Computed values

- L10 PdAu in P4/mmm, (110) surface, 12.0 Å film: r2SCAN meta-GGA calculated band gap 0.00 eV
- tetragonal GeSiO4 in P-421m: HSE06@PBE calculated band gap 4.72 eV
- chromium gallium carbide MAX phase, (10-10) surface plane, 4.9-Å-thick slab: DFT (PBEsol) calculated band gap 0.00 eV [measured: bulk Cr2GaC (Cr2AlC type, P63/mmc): band gap = 0 eV (a metal, no gap)]
- tetragonal Ti3MoCo8 in P-4m2: DFT (PBE) calculated band gap 0.00 eV
- delafossite LaCuO2, (10-10) surface plane, 6.7-Å-thick slab: HSE06 hybrid DFT calculated band gap 1.31 eV
- orthorhombic lanthanum orthoantimonate (LaSbO4) in Pbcn, (010) surface plane, 12.9-Å-thick slab: PBE+D3 calculated band gap 2.26 eV
- Cs2AgInCl6 double perovskite in Fm-3m: DFT (PBEsol) calculated band gap 0.79 eV
- monoclinic Sc2TiSiO7 in Cm, (010) surface plane, 12.9-Å-thick slab: DFT (PBE) calculated band gap 3.90 eV
- Li2Mg in Cmcm, (100) surface, 12.2 Å film: BLYP calculated band gap 0.00 eV
- cubic CsRb3H4 in Pm-3m: HSE06@PBE calculated band gap 3.37 eV
- CuPt-ordered Ga2PAs: r2SCAN meta-GGA calculated band gap 1.46 eV [measured: Ga2PAs (alloy, F-43m): band gap = 2.0 eV (300 K)]
- monoclinic RuCo5 in C2/m, (100) surface plane, 12.2-Å-thick slab: DFT (PBEsol) calculated band gap 0.00 eV